Calculated properties

Al6N3P2As in No. 6 by HSE06 -> computed widest gap near the Fermi level 0.449 eV, computed gap between filled and empty levels 0.449 eV
stannite Cu2CdSnS4 in No. 121, Si_Cu, site fraction 1/8 by LDA -> computed widest gap near the Fermi level 0.277 eV, computed gap between filled and empty levels 0.000 eV [measured: undoped Cu2CdSnS4 (tetragonal, I-42m): band gap 1.39 eV]
NaPbIrH6 in No. 216, Bi_Pb, site fraction 1/4 by LDA -> computed widest gap near the Fermi level 1.796 eV, computed gap between filled and empty levels 0.000 eV
Ga2Te5 in No. 87 by r2SCAN -> computed widest gap near the Fermi level 1.299 eV, computed gap between filled and empty levels 1.299 eV [measured: Ga2Te5 (I4/m): smallest direct gap 1.36 eV (film, optical absorption corrected for scattering)]
CdTiTeO6 in No. 149, Vac_O×, supercell of 27 atoms by HSE06 -> computed widest gap near the Fermi level 3.093 eV, computed gap between filled and empty levels 3.093 eV
Na2CS3 in No. 15, Mg_Na, site fraction 1/12 by r²SCAN+D3(BJ)-ATM -> computed widest gap near the Fermi level 1.415 eV, computed gap between filled and empty levels 0.000 eV
SrHfO3 in Pnma, Ti substituting for Sr, 1 in 8 by r²SCAN+D3(BJ) -> computed widest gap near the Fermi level 3.174 eV, computed gap between filled and empty levels 1.097 eV [measured: SrHfO3 (Pnma): band gap 6.1 eV (film, spectroscopic ellipsometry)]
LiO in No. 12, Mg_Li, with 6.25% magnesium by HSE06 -> computed widest gap near the Fermi level 3.063 eV, computed gap between filled and empty levels 3.063 eV, net spin moment of the cell 1 μB, largest spin moment on one atom 0.490 μB [measured: undoped LiO (P63/mmc): optical gap 3.0 eV (powder, 295 K, UV/Vis diffuse reflectance)]
Mg2HgZnTe4 in No. 6, Vac_Te× (next to 1 Hg and 3 Mg), supercell of 32 atoms by SOGGA11-X -> computed widest gap near the Fermi level 3.437 eV, computed gap between filled and empty levels 3.437 eV
Ga3AlN4 in No. 42, O_i×, supercell of 32 atoms by DD-RSH-CAM -> computed widest gap near the Fermi level 3.991 eV, computed gap between filled and empty levels 3.991 eV [measured: Al0.25Ga0.75N (alloy, amorphous): optical gap 4.1 eV (film, from transmission cutoff near 300 nm, UV-visible transmission)]
Cs2InCl5 in I4mm, Tl substituting for In, 1 in 4 by GW (G0W0@PBEsol) -> computed widest gap near the Fermi level 5.037 eV, computed gap between filled and empty levels 5.037 eV
Nb3Ni5Sb5 in No. 5, Mo_Nb (site 1 of 2), site fraction 1/6 by PBEsol (remark: doubtful: it relaxed to a cell whose proportions differ from the given one's by over 8%) -> computed widest gap near the Fermi level 0.402 eV, computed gap between filled and empty levels 0.000 eV
Ca4NiO6 in No. 167, Pt_Ni, site fraction 1/4 by HSE06 -> computed widest gap near the Fermi level 2.688 eV, computed gap between filled and empty levels 2.688 eV
Cs2PbTe2 in C2/c by HSE06 -> computed widest gap near the Fermi level 2.175 eV, computed gap between filled and empty levels 2.175 eV
Be2Si2P3As in No. 5, Ge_Si, site fraction 1/16 by DD-RSH-CAM -> computed widest gap near the Fermi level 1.794 eV, computed gap between filled and empty levels 1.794 eV
chalcopyrite AgAlSe2, Cd_Al, site fraction 1/10 by WC -> computed widest gap near the Fermi level 0.983 eV, computed gap between filled and empty levels 0.000 eV [measured: undoped AgAlSe2 (I-42d): band gap 2.5 eV]
SO3 in No. 14, P_O (site 2 of 3), site fraction 1/24 by LDA (remark: doubtful) -> computed widest gap near the Fermi level 1.883 eV
CuMoO4-III, Ti_Cu, site fraction 1/4 by PBE0 (remark: not the ground state; doubtful: the cell isn't fully relaxed) -> computed widest gap near the Fermi level 1.186 eV, computed gap between filled and empty levels 1.186 eV, net spin moment of the cell 1 μB, largest spin moment on one atom 0.774 μB
ilmenite-type MgSiO3, Zn_Mg, site fraction 1/8 by HISS -> computed widest gap near the Fermi level 8.911 eV, computed gap between filled and empty levels 8.911 eV [measured: undoped MgSiO3 (enstatite, Pbca): band gap 8.8 eV (300 K, normal-incidence specular reflectance)]
ScSi2TaO8 in I-4, neutral O vacancy (site 1 of 2), 48-atom cell by HSE06 -> computed widest gap near the Fermi level 2.777 eV, computed gap between filled and empty levels 2.777 eV
MgCd4Zn3S8 in No. 6, Hg_Cd (site 3 of 4), site fraction 1/8 by HSE06 -> computed widest gap near the Fermi level 2.269 eV, computed gap between filled and empty levels 2.269 eV
La2CN3Cl in No. 65, Vac_Cl×, supercell of 28 atoms by LDA -> computed widest gap near the Fermi level 1.370 eV, computed gap between filled and empty levels 0.000 eV
MgCd2Zn3Te6 in No. 25, Se_Te (site 3 of 6), site fraction 1/12 by PBEsol+D3(BJ) -> computed widest gap near the Fermi level 0.945 eV, computed gap between filled and empty levels 0.945 eV
CaC2N2S2 in No. 15 by PBEsol -> computed widest gap near the Fermi level 3.278 eV, computed gap between filled and empty levels 3.278 eV